{"formula": "intermetallic Mg2PbBi2", "sg": "P-3m1", "xc": "r2SCAN+rVV10", "density [g/cm³]": 7.28, "energy above competing phases [meV/atom]": -9, "cohesive energy [eV/atom]": 2.58}
{"formula": "Sr6N3HI2", "sg": "P-3m1", "xc": "r2SCAN", "electronic permittivity by r2SCAN": 5.08}
{"formula": "BTeO3F", "sg": "R3", "xc": "r2SCAN+rVV10", "density [g/cm³]": 4.35, "energy above competing phases [meV/atom]": 49, "cohesive energy [eV/atom]": 4.98}
{"formula": "LuPt2Si", "sg": "P63/mmc", "case": "wavelength: 633, thickness: 10", "xc": "PBEsol, for the best-conducting or the mean polarisation", "remark": "above a zero of ε1 at 2.35 eV that is too damped to count", "energy of the lowest plasmon for the best-conducting or the mean polarisation [eV]": 14.96}
{"formula": "CuZn2AlS4 (copper zinc aluminum sulfide)", "sg": "I-4", "xc": "HSE06", "calculated least direct gap [eV]": 3.05}
{"formula": "intermetallic LiZr2Pb", "sg": "Fm-3m", "xc": "r2SCAN", "density [g/cm³]": 7.70, "energy above competing phases [meV/atom]": 245, "cohesive energy [eV/atom]": 4.00, "states at Fermi level [per eV per atom]": 0.63}
{"formula": "RbCu4Se3 (rubidium copper selenide)", "sg": "P4/mmm", "xc": "r2SCAN+rVV10", "lowest optical vibration [cm⁻¹]": 38, "highest vibration at Γ, without the longitudinal shift [cm⁻¹]": 200, "frequency of Rb in step with its own copies [cm⁻¹]": 76}
{"formula": "Na3PO4", "sg": "Pnma", "xc": "r2SCAN+rVV10", "static permittivity": 5}
{"formula": "BiCd4O(BO3)3", "sg": "Cm", "xc": "HSE06 with spin-orbit coupling", "excess of the least direct gap over the band gap with spin-orbit coupling in HSE06 [eV]": 0.52, "valley splitting of the valence edge in HSE06 [meV]": 15}
{"formula": "Li3PdHF2", "sg": "R-3m", "xc": "r2SCAN", "energy of formation [eV/atom]": -1.9}
{"formula": "CdBrCl", "sg": "P3m1", "xc": "rev-vdW-DF2", "density [g/cm³]": 4.68, "energy above competing phases [meV/atom]": 6}
{"formula": "SrPbI4 (strontium lead iodide)", "sg": "Pmc2_1", "xc": "r2SCAN+rVV10", "energy of formation [eV/atom]": -1.3}
{"formula": "LiRh6P4 (lithium rhodium phosphide)", "sg": "P-6m2", "xc": "PBEsol", "logarithmic mean energy of the phonons that couple [meV]": 18.3, "London penetration depth without defects [nm]": 82, "coherence length without defects [nm]": 469, "product of λ and the phonons' mean square energy [meV²]": 249}
{"formula": "Ca2ZnP2", "sg": "Cmc21", "xc": "PBEsol", "net moment [μB/atom]": 0.0}
{"formula": "glaserite-type K3Na(SeO4)2", "xc": "r2SCAN+rVV10", "calculated band gap [eV]": 4.7}
{"formula": "Li4RhH4 (lithium rhodium hydride)", "sg": "I4/m", "case": "wavelength: 633, thickness: 10", "xc": "PBEsol, from the optical spectrum", "plasma energy of the free electrons [eV]": 4.01}
{"formula": "intermetallic Hf3Nb4Pt", "sg": "P4/mmm", "xc": "r2SCAN", "density [g/cm³]": 12.10, "energy above competing phases [meV/atom]": 19, "cohesive energy [eV/atom]": 6.61, "states at Fermi level [per eV per atom]": 1.08}
{"formula": "BaY2Te4 (barium yttrium telluride)", "sg": "Pnma", "xc": "r2SCAN+rVV10", "net moment [μB/atom]": 0.0}
{"formula": "GeAs", "sg": "P2/m", "xc": "optB86b-vdW", "calculated least direct gap [eV]": 1.06, "expt.": "GeAs (monoclinic layered, C2/m): band gap 0.8 eV (single crystal, 77 K, scanning tunnelling spectroscopy)"}
{"formula": "ZnSb2 (zinc antimonide)", "sg": "C222_1", "xc": "r2SCAN+rVV10", "density [g/cm³]": 5.29, "energy above competing phases [meV/atom]": 52, "cohesive energy [eV/atom]": 2.43}
{"formula": "La3LuSb2 (lanthanum lutetium antimonide)", "sg": "P-4m2", "xc": "r2SCAN", "remark": "the magnetic order is undecided", "largest atomic moment [μB]": 0.14, "magnetisation [T]": 0.01, "size of the spin polarisation at Fermi level [%]": 5, "lead of parallel spins over the best other order [meV per magnetic atom]": 3}
{"formula": "LaAu2Cd2", "sg": "I4/mmm", "xc": "r2SCAN", "volume [Å³/atom]": 23}
{"formula": "Zn2Se4O9", "sg": "C2", "xc": "r2SCAN+rVV10", "calculated least direct gap [eV]": 1.77}
{"formula": "ZrTe3 (zirconium telluride)", "sg": "P2_1/m", "xc": "vdW-DF3-opt2", "density [g/cm³]": 6.81, "energy above competing phases [meV/atom]": -30, "states at Fermi level [per eV per atom]": 0.32, "expt.": "density 6970 kg/m³"}
{"formula": "BaSb2O4", "sg": "C2/m", "xc": "r2SCAN", "energy of formation [eV/atom]": -2.0}
{"formula": "Ti2TaN (titanium tantalum nitride)", "sg": "R-3m", "xc": "anisotropic Eliashberg theory in PBEsol", "superconducting temperature by anisotropic Eliashberg theory [K]": 1.2}
{"formula": "SrZnSiSe4", "sg": "I222", "xc": "r2SCAN+rVV10", "energy of formation [eV/atom]": -1.1}
{"formula": "CsNaO (cesium sodium oxide)", "sg": "P4/nmm", "xc": "r2SCAN+rVV10", "volume [Å³/atom]": 20}
{"formula": "K3LuSi2O7", "sg": "P6_3/mmc", "xc": "r2SCAN", "calculated least direct gap [eV]": 4.19}
{"formula": "L12 LuGa3", "xc": "anisotropic Eliashberg theory in PBEsol", "superconducting temperature by anisotropic Eliashberg theory [K]": 1.5, "expt.": "superconducting temperature 2.3 K"}
{"formula": "RbKWO4 (rubidium potassium tungsten oxide)", "sg": "Cmcm", "xc": "r2SCAN", "volume [Å³/atom]": 20}
{"formula": "LiCdSb3O6", "sg": "R3", "xc": "r2SCAN", "energy of formation [eV/atom]": -1.3}